Simulation summary

DFT-r2SCAN gives Sn4SiCGe4 (P1) ((001) biaxial strain, ε = -0.5%) a volume of 24 Å³/atom.
DFT-r2SCAN predicts that Ca4Ag3Ge (R-3m) has a volume of 25 Å³/atom.
DFT-PBEsol gives InZnScY (P42/mmc) a volume of 22 Å³/atom.
DFT-r2SCAN gives Al2TaTi3N2 (P3m1) a volume of 13 Å³/atom.
vdW-DF2 gives Sn2Pb3Se5 (I4/mmm) ((001) biaxial strain, ε = +0.5%) a volume of 33 Å³/atom.
DFT-HSE06 gives AlAgGeSe4 (I-4) a volume of 26 Å³/atom.
PET-OMAD-S (machine-learned potential) predicts that Rh10SiGe5 (Pm) has a volume of 14 Å³/atom.
HSE06+D3(BJ) predicts that PbIn4Ge3Te4 (Pm) has a volume of 31 Å³/atom.
DFT-PBEsol gives La2Ni2O5 (C2/c) (at 2 GPa) (remark: doubtful) a volume of 12 Å³/atom.
PET-OMat-S (machine-learned potential) predicts that UNi2Si2 (P4/nmm) has a volume of 15 Å³/atom. Measurements on UNi2Si2 (I4/mmm) find a volume of 15.01 Å³/atom (diffraction).
DFT-r2SCAN predicts that Pd4Zr2HfAs4 (Pm) has a volume of 18 Å³/atom.
DFT-PBEsol predicts that WCo2 (C2/m) (at 3 GPa) has a volume of 12 Å³/atom.
BEEF-vdW gives ordered Mg0.25Hg0.75S0.625Se0.375 (P3m1) ((11-20) biaxial strain, ε = -1.2%) a volume of 28 Å³/atom.
DFT-r2SCAN predicts that GaBiCa2S5 (Cmc21) (pressure: 6 GPa) has a volume of 21 Å³/atom.
DFT-PBEsol predicts that BeAg2GeSe4 (Fmm2) has a volume of 23 Å³/atom.
DFT-PBEsol predicts that FeMo2B2 (P4/mbm) ((110) biaxial strain, ε = +2.4%) has a volume of 11 Å³/atom. As measured, unstrained FeMo2B2 (P4/mbm) has a volume of 10.60 Å³/atom (diffraction).
DFT-PBEsol gives LiLa2O3H (Immm) a volume of 12 Å³/atom.
SevenNet-l3i5 (machine-learned potential) predicts that 6H-Ta2SrBa3O9 ((0001) biaxial strain, ε = +2.4%) has a volume of 17 Å³/atom. As measured, unstrained Ta2SrBa3O9 (P63/m) has a volume of 16.35 Å³/atom (diffraction).
DFT-PBEsol predicts that ordered BeSn0.5Ge0.5P0.5As1.5 (P1) (pressure: 0.5 GPa) has a volume of 20 Å³/atom.
DFT-r2SCAN predicts that InZn2Pd3 (P4/mmm) (ε_[100] = -3.6%, uniaxial) has a volume of 15 Å³/atom.
DFT-HSE06 predicts that ilmenite-type MgGeO3 (R-3) has a volume of 10 Å³/atom. Experimentally, it has a volume of 9.67 Å³/atom (diffraction).
DFT-r2SCAN predicts that SrIn2O4 (Ama2) (-0.75% biaxial strain in the (001) plane) has a volume of 17 Å³/atom. Experiment gives unstrained SrIn2O4 (Pnma) a volume of 13.10 Å³/atom (diffraction).
DFT-HSE06 predicts that Pt4Ru4Mo4W3Ta (Immm) ((001) biaxial strain, ε = -4.5%) has a volume of 14 Å³/atom.
DFT-r2SCAN predicts that pyrochlore Sn2La2O7 has a volume of 14 Å³/atom.
EAM (force field) gives Pt5PdCo6 (Immm) (+0.8% biaxial strain in the (001) plane) a volume of 13 Å³/atom.
SOGGA predicts that Os2Pu (Fd-3m) has a volume of 17 Å³/atom. As measured, it has a volume of 17.79 Å³/atom (diffraction).
PET-OMat-S (machine-learned potential) gives Re3TaTi (Fmm2) (pressure: 20 GPa) a volume of 15 Å³/atom.
DFT-PBEsol predicts that NiRu5Si6 (C2/m) (ε_[010] = -1%, uniaxial) has a volume of 12 Å³/atom.
DFT-HSE06 predicts that BaAl2In2O7 (P63/m) (at 4.5 GPa) has a volume of 14 Å³/atom.
DFT-r2SCAN gives Ni5CoSi3 (Amm2) a volume of 11 Å³/atom.
vdW-DF3-opt2 predicts that IrBa6O (P-31m) has a volume of 45 Å³/atom.
DFT-PBEsol predicts that MnCoFe (Pnma) has a volume of 10 Å³/atom.